{"formula": "Ta₃B₂S", "sg": "#194", "xc": "LDA", "E_f [eV/atom]": -0.9}
{"formula": "cesium hydrogen sulfide (CsHS)", "sg": "#11", "xc": "PET-MAD-S 1.6+D3(BJ) (machine-learned potential)", "lowest optical phonon frequency at Γ (imaginary shown as negative) [cm⁻¹]": 28.71}
{"formula": "Au₃V₃Nb", "sg": "#183", "xc": "PET-OMat-S (machine-learned potential)", "remark": "not the ground state", "polycrystalline shear modulus in the Voigt-Reuss-Hill approximation [GPa]": 54.39, "VRH Young's modulus [GPa]": 144.2, "maximum zone-centre vibrational frequency of the computational cell [cm⁻¹]": 302.4, "VRH Poisson's ratio": 0.325, "longitudinal sound speed in the polycrystalline material [km s⁻¹]": 4.237, "v_t (polycrystal) [km s⁻¹]": 2.156}
{"formula": "WC-type NbN", "sg": "P-6m2", "case": "-3% biaxial strain in the (10-10) plane", "measured": "NbN (Fm-3m): plasma energy = 9.15 eV (film, Drude-Lorentz fit to a published dielectric function)", "xc": "LDA", "density of states N(E) averaged over approximately E_F ± 0.2 eV [states/eV per atom]": 0.128, "directionally averaged bare plasma frequency [eV]": 2.475, "(ρλ)_avg over directions [10⁻¹⁶ Ω m²]": 36.21, "strain-induced change in total energy [meV per atom]": 49.23, "average in-plane stress (tensile positive) [GPa]": -25.73}
{"formula": "GaTa₂C", "sg": "#160", "xc": "AM05", "remark": "doubtful: it includes the strain energy of another functional's geometry", "E_f [eV/atom]": -0.6}
{"formula": "LiIrS2", "sg": "P-3m1", "xc": "GGA-PBEsol", "static ε_r": 16}
{"formula": "Ga₂MgSiN₄", "sg": "#121", "case": "-3% biaxial strain in the (001) plane", "xc": "HSE06", "computed smallest valence-to-conduction band gap at the same k-point [eV]": 4.577}
{"formula": "cadmium cyanamide (CdCN₂)", "sg": "#166", "xc": "r²SCAN", "crystallographic density D_x [g/cc]": 4.755, "mean NN distance [Å]": 1.517, "average nearest-neighbor distance around Cd (CN = 6) [Å]": 2.378}
{"formula": "ScZrN2", "sg": "P4/mmm", "case": "-0.5% uniaxial strain along [110]", "xc": "LAK", "density of states N(E) averaged over approximately E_F ± 0.2 eV [states/eV per atom]": 0.218, "mean Fermi velocity ⟨v_F⟩ [10⁵ m/s]": 8.812, "strain-induced change in total energy [meV per atom]": 0.455, "applied uniaxial stress (σ > 0 for tension) [GPa]": -2.303}
{"formula": "SnV₆Sb", "sg": "#200", "xc": "HSEsol+SOC", "computed energy gap [eV]": 0.0}
{"formula": "ZnLa₂Ca", "sg": "#123", "case": "+1.6% biaxial strain in the (100) plane", "xc": "PET-OMat-S (machine-learned potential)", "strain-induced change in total energy [meV per atom]": 2.228, "average in-plane stress (tensile positive) [GPa]": 0.649}
{"formula": "AlSiTe", "sg": "R-3m", "xc": "LDA", "E_f [eV/atom]": -0.2}